DFT results

We ran PBEsol on gallium fluoride in R-3c, rhombohedral and found that its volume is 11.8 Å³/atom. As measured, it has a volume of 11.77 Å³/atom (293 K, diffraction). When face-centered cubic aluminum (5 GPa) is calculated with PBEsol, the volume is 15.3 Å³/atom. As measured, Al (Fm-3m) at ambient pressure has a volume of 16.60 Å³/atom (diffraction). We ran PBEsol on B2 rhodium aluminide in Pm-3m, cubic (1.5 GPa) and found that its volume is 13.0 Å³/atom. We ran PET-OMAD-S (machine-learned potential) on clausthalite (lead selenide) and found that its volume is 28.4 Å³/atom. As measured, PbSe (Fm-3m) has a volume of 28.71 Å³/atom (diffraction).